Simulation summary

* Cd5 Mg1 S5 Se1 (space group P3m1): HSE06 calculated widest gap near the Fermi level 1.872 eV, calculated gap between filled and empty levels 1.872 eV
* K2NiF4-type dicalcium silicate, Sr replacing Ca, substitution level 1/10: B3PW91 calculated widest gap near the Fermi level 6.385 eV, calculated gap between filled and empty levels 6.385 eV
* Al2 Ge1 Mg1 N4 (space group I-42m), neutral antisite Al on the Mg sublattice, 40-atom supercell: MGGAC calculated widest gap near the Fermi level 4.245 eV, calculated gap between filled and empty levels 0.000 eV
* As4 Ga2 Mg1 Sn1 (space group I-42m): B1WC calculated widest gap near the Fermi level 1.076 eV, calculated gap between filled and empty levels 1.076 eV
* Ge3 P4 (space group P-43m): HSE06 calculated widest gap near the Fermi level 0.782 eV, calculated gap between filled and empty levels 0.782 eV
* Al1 Cu1 Hg2 Se4 (space group I-4): HSE06 calculated widest gap near the Fermi level 0.867 eV, calculated gap between filled and empty levels 0.867 eV
* rhombohedral graphite (C) (space group R-3m), Se substituting for C, 1 in 50: HISS calculated widest gap near the Fermi level 0.602 eV, calculated gap between filled and empty levels 0.602 eV [expt.: undoped C (phase not stated): band gap = 5.2 eV]
* Ca2 Li4 Mg1 N6 Si2 (space group C2/m), Pt replacing Li, substitution level 1/12: r2SCAN+rVV10 calculated widest gap near the Fermi level 2.275 eV, calculated gap between filled and empty levels 0.845 eV
* lithium titanium pyrophosphate (LiTiP2O7) (space group P2_1): mBEEF calculated widest gap near the Fermi level 3.141 eV, calculated gap between filled and empty levels 0.922 eV
* K2SnSeTe (space group P-1), P substituting for Se, 1 in 6: HSE06 calculated widest gap near the Fermi level 1.131 eV, calculated gap between filled and empty levels 0.000 eV
* As1 B4 P1 Sb2 (space group I-42m), neutral antisite Sb on the As sublattice, 32-atom supercell: mBJ calculated widest gap near the Fermi level 1.198 eV, calculated gap between filled and empty levels 1.198 eV
* L21 ZrFe2Si: PBEsol calculated widest gap near the Fermi level 0.298 eV, calculated gap between filled and empty levels 0.298 eV
* ordered In0.375Ga0.625Se0.75S0.25 (space group P3m1): HSE06+D3(BJ) calculated widest gap near the Fermi level 1.308 eV, calculated gap between filled and empty levels 1.308 eV
* Cd1 Cs2 S2 (space group Ibam): HSE06 calculated widest gap near the Fermi level 3.320 eV, calculated gap between filled and empty levels 3.320 eV
* Pb1 S4 Sn2 Zn1 (space group P1), Cu replacing Zn, substitution level 1/4: HSE06 calculated widest gap near the Fermi level 1.397 eV, calculated gap between filled and empty levels 0.000 eV
* sinoite (disilicon dinitride oxide), Se replacing O, substitution level 1/12: HSE12 calculated widest gap near the Fermi level 6.419 eV, calculated gap between filled and empty levels 6.419 eV
* K1 La1 O6 Ti2 (space group P4/mmm): HSE03 calculated widest gap near the Fermi level 3.048 eV, calculated gap between filled and empty levels 3.048 eV
* double perovskite Ba2UZnO6, neutral antisite U on the Ba sublattice, 40-atom supercell: HISS (remark: doubtful) calculated widest gap near the Fermi level 3.264 eV
* digallium pentatelluride (Ga2Te5) (space group I4/m), Ge replacing Te (4-fold site), substitution level 1/20: r2SCAN calculated widest gap near the Fermi level 1.112 eV, calculated gap between filled and empty levels 1.112 eV [expt.: Ga2Te5 (I4/m): smallest direct gap = 1.36 eV (film, optical absorption corrected for scattering)]
* Hf2 S4 Se2 Zr1, neutral vacant Zr site in a sheet, 36-atom supercell: HSE06 (remark: doubtful: a hybrid seldom loses a moment, so this one has probably kept a false state from its start) calculated widest gap near the Fermi level 1.151 eV, net spin moment of the cell 0.000 μB, largest spin moment on one atom 0.298 μB
* ordered InTe0.375Se0.375S0.25 (space group Pm), Ga replacing In (site 7 of 8), substitution level 1/16: HSE06+D3(BJ) calculated widest gap near the Fermi level 1.076 eV, calculated gap between filled and empty levels 1.076 eV
* monoclinic Ga2S3 (space group Cc), Rh substituting for Ga (site 2 of 2), 1 in 12: HSE06 (remark: doubtful) calculated widest gap near the Fermi level 1.188 eV [expt.: undoped Ga2S3 (Cc): band gap = 3.2 eV]
* Ga2Ge2O7 (space group C2/m), In substituting for Ge, 1 in 6: HSE06 calculated widest gap near the Fermi level 2.348 eV, calculated gap between filled and empty levels 1.508 eV, net spin moment of the cell 1 μB, largest spin moment on one atom 0.758 μB
* cubic magnesium hexafluorozirconate, Bi replacing Zr, substitution level 1/4: HSE06 calculated widest gap near the Fermi level 4.940 eV, calculated gap between filled and empty levels 1.538 eV, net spin moment of the cell 1 μB, largest spin moment on one atom 0.216 μB